Calculations on NiAs-type CrSb (spins antiparallel between neighbouring (0001) planes) with DFT (PBE) yield a magnetic moment of 0.0 Bohr magnetons per atom.
Calculations on gamma′-Ni3Al in Pm-3m (at 4 GPa) with DFT (PBEsol) yield a magnetic moment of 0.2 Bohr magnetons per atom. Experiment gives Ni3Al (Pm-3m) at ambient pressure a net moment of 0.0563 μB/atom (at a low temperature).
With DFT (PBEsol), we obtain for ErSb in Fm3̄m, #225 (same cell size and shape as ErAs) (remark: doubtful: the run may have ended in a false, metastable or unconverged electronic or spin state) a magnetic moment of 1.3 Bohr magnetons per atom.
Calculations on V6O7F5 in C2 with WC yield a magnetic moment of 0.6 Bohr magnetons per atom.
Calculations on CoFe₄Ni₃ in I4/mmm, #139 with PW91 yield a magnetic moment of 1.6 Bohr magnetons per atom.
Calculations on Gd₂MgPt₉ in R3m, #160 with PBE+U yield a magnetic moment of 1.2 Bohr magnetons per atom.
With PBE+D3(BJ), we obtain for NiPS₃ in C2/m, #12 (+2% strain applied along the [100] axis) (remark: not the ground state) a magnetic moment of 0.4 Bohr magnetons per atom.
With DFT (PBEsol), we obtain for Fe₁₃Pt₃ in P4/mmm, #123 (same cell size and shape as Fe₁₃Co₃) a magnetic moment of 2.1 Bohr magnetons per atom.